Calculated properties

Mo5B6 (Cmmm)
functional: DFT-PBEsol
density: 8.45 g/cm³
energy above competing phases: 32 meV/atom
states at Fermi level: 0.42 per eV per atom

GdNiIn (P-62m, #189)
functional: DFT (r2SCAN)
formation energy: -0.51 eV/atom

Sc4MgRh (F-43m)
functional: DFT (r2SCAN)
remark: the magnetic order is undecided
largest atomic moment: 0.11 μB
magnetisation: 0.07 T
size of the spin polarisation at Fermi level: 22 %
lead of parallel spins over the best other order: 2 meV per magnetic atom

PdBe2 (Fddd, #70)
functional: DFT (r2SCAN)
net magnetic moment: 0.00 μB/atom

(12-32)-oriented MoCr7 surface (R-3m, #166)
functional: DFT (r2SCAN)
work function: 3.95 eV

AgGaTeS (Cc, #9)
functional: DD-RSH-CAM with spin-orbit coupling
calculated excess of the least direct gap over the band gap by DD-RSH-CAM: 0.00 eV

Cu2ZnSnS4 (I-42m)
functional: r2SCANh
formation energy: -0.61 eV/atom
measured: Cu2ZnSnS4 (I-4): formation enthalpy -467.6 kJ/mol

HfFe31Pd32 (I4/mmm, #139)
functional: DFT (r2SCAN)
density: 9.98 g/cm³
energy above competing phases: 30 meV/atom
cohesive energy: 4.55 eV/atom
states at Fermi level: 0.57 per eV per atom

(001)-oriented Mg2MoO4 surface (P4122, #91)
functional: r2SCAN+U
surface energy: 1.39 J/m2

(010)-oriented SrLaMgRuO6 surface (Pc, #7)
functional: DFT (r2SCAN)
ionization energy: 5.09 eV

Sc2Ge2O7 (Fd-3m)
functional: G0W0@r2SCAN, before the exciton
calculated band gap by G0W0, before the exciton: 6.44 eV

jacobsite (Mn ferrite), ion: Cu, by: interstitial, directions: 1
functional: a learned potential (on structures that it relaxed and DFT didn't)
migration barrier for interstitial Cu along the easiest path, by a learned potential: 0.171 eV